{"formula": "Sr2ZrRuO6", "sg": "I4/m", "case": "+1.2% uniaxial strain along [100]", "xc": "SevenNet-0 (machine-learned potential)", "average volume per atom [Å^3/atom]": 14}
{"formula": "LiVSSe", "sg": "Cm, monoclinic", "xc": "DFT (PBEsol)", "average volume per atom [Å^3/atom]": 16}
{"formula": "TaVS5", "sg": "I4mm, tetragonal", "xc": "PET-OMat-S (machine-learned potential)", "average volume per atom [Å^3/atom]": 32}
{"formula": "In2GaP3", "sg": "P3m1, trigonal", "xc": "PET-OMat-S (machine-learned potential)", "average volume per atom [Å^3/atom]": 25}
{"formula": "Zr3WMo2N6", "sg": "P3m1, trigonal", "case": "at a pressure of 20 GPa", "xc": "DFT (r2SCAN)", "average volume per atom [Å^3/atom]": 11}
{"formula": "Ba3Zr2O7", "sg": "I4/mmm", "xc": "DFT (PBE)", "average volume per atom [Å^3/atom]": 16}
{"formula": "In2TeS", "sg": "Fmmm, orthorhombic", "case": "(001) biaxial strain, ε = -1%", "xc": "MACE-MPA-0 (machine-learned potential)", "average volume per atom [Å^3/atom]": 31}
{"formula": "4H-strontium manganite", "case": "(0001) biaxial strain, ε = -3%", "lab value": "unstrained SrMnO3 (P63/mmc): volume 11.64 Å³/atom (diffraction)", "xc": "CHGNet 0.3.0 (machine-learned potential)", "remark": "not the ground state", "average volume per atom [Å^3/atom]": 12}
{"formula": "titanium disulfide", "sg": "P-3m1, trigonal", "lab value": "volume 19.14 Å³/atom (diffraction)", "xc": "PBE+D3(BJ)", "average volume per atom [Å^3/atom]": 18}
{"formula": "SnSiGe2", "sg": "Cm, monoclinic", "xc": "DFT (PBE)", "average volume per atom [Å^3/atom]": 26}
{"formula": "Mg14AlSb", "sg": "P-6m2, hexagonal", "xc": "PET-MAD-S 1.6 (machine-learned potential)", "average volume per atom [Å^3/atom]": 22}
{"formula": "NbMn10Bi5", "sg": "I422, tetragonal", "xc": "DFT (PBE)", "average volume per atom [Å^3/atom]": 19}
{"formula": "MgSnSeTe", "sg": "P4/mmm, tetragonal", "xc": "PET-MAD-S 1.6 (machine-learned potential)", "average volume per atom [Å^3/atom]": 27}
{"formula": "Eu2SnTiO6", "sg": "P4/mmm, tetragonal", "xc": "DFT (PBEsol)", "average volume per atom [Å^3/atom]": 13}
{"formula": "vanadium monoxide", "sg": "I4/mmm, tetragonal", "case": "at a pressure of 4 GPa", "lab value": "VO (Fm-3m) at ambient pressure: volume 8.57 Å³/atom (diffraction)", "xc": "rSCAN", "average volume per atom [Å^3/atom]": 10}
{"formula": "NbWSe4", "sg": "P-6m2, hexagonal", "case": "-4.5% uniaxial deformation along [1-100]", "xc": "rVV10", "average volume per atom [Å^3/atom]": 22}
{"formula": "orthorhombic calcium chloride", "sg": "Pnnm, orthorhombic", "lab value": "volume 28.09 Å³/atom (diffraction)", "xc": "DFT (LDA)", "average volume per atom [Å^3/atom]": 26}
{"formula": "HfGe2Si3N8", "sg": "Pm, monoclinic", "case": "(100) biaxial strain, ε = +0.8%", "xc": "DFT (PBEsol)", "average volume per atom [Å^3/atom]": 12}
{"formula": "FeNi", "sg": "Pm-3m, cubic", "lab value": "FeNi (P4/mmm): volume 11.49 Å³/atom (diffraction)", "xc": "MACE-MPA-0 (machine-learned potential)", "average volume per atom [Å^3/atom]": 12}
{"formula": "Al2PAs", "sg": "P3m1, trigonal", "xc": "DFT (PBEsol)", "average volume per atom [Å^3/atom]": 22}
{"formula": "YSc3Al2N6", "sg": "C2", "case": "-2% biaxial strain in the (001) plane", "xc": "DFT (r2SCAN)", "average volume per atom [Å^3/atom]": 11}
{"formula": "ReMoO6", "sg": "P4/mmm, tetragonal", "case": "(001) biaxial strain, ε = -1%", "xc": "DFT (r2SCAN)", "average volume per atom [Å^3/atom]": 13}
{"formula": "Na3Y3Se5S", "sg": "Cm", "xc": "DFT (r2SCAN)", "average volume per atom [Å^3/atom]": 25}
{"formula": "Li8WO6", "sg": "R-3, rhombohedral", "xc": "PET-OMAD-S (machine-learned potential)", "average volume per atom [Å^3/atom]": 8}
{"formula": "ScAlN2", "sg": "Cm, monoclinic", "case": "+1.5% uniaxial deformation along [001]", "xc": "DFT (r2SCAN)", "average volume per atom [Å^3/atom]": 12}
{"formula": "BaCaSn2O6", "sg": "Amm2, orthorhombic", "xc": "rigid-ion Morse (force field)", "average volume per atom [Å^3/atom]": 13}
{"formula": "zinc-blende indium antimonide", "sg": "F-43m, cubic", "lab value": "volume 33.98 Å³/atom (diffraction)", "xc": "DFT (PBE)", "average volume per atom [Å^3/atom]": 37}
{"formula": "SrLa2P2Cl2", "sg": "Cc, monoclinic", "case": "(001) biaxial strain, ε = -1%", "xc": "PET-MAD-S 1.6 (machine-learned potential)", "average volume per atom [Å^3/atom]": 27}
{"formula": "LuTaO4", "sg": "Pc", "lab value": "LuTaO4 (P2/c): volume 11.92 Å³/atom (diffraction)", "xc": "DFT (PBE)", "average volume per atom [Å^3/atom]": 12}
{"formula": "CaMgAsCl", "sg": "Pmm2", "xc": "SevenNet-0 (machine-learned potential)", "average volume per atom [Å^3/atom]": 25}
{"formula": "double perovskite Cs2AgAsCl6", "case": "+1.2% uniaxial deformation along [001]", "xc": "PET-MAD-S 1.6 (machine-learned potential)", "average volume per atom [Å^3/atom]": 29}
{"formula": "Ge9Si", "sg": "R3m, rhombohedral", "case": "(0001) biaxial strain, ε = -1%", "xc": "DFT (r2SCAN)", "average volume per atom [Å^3/atom]": 22}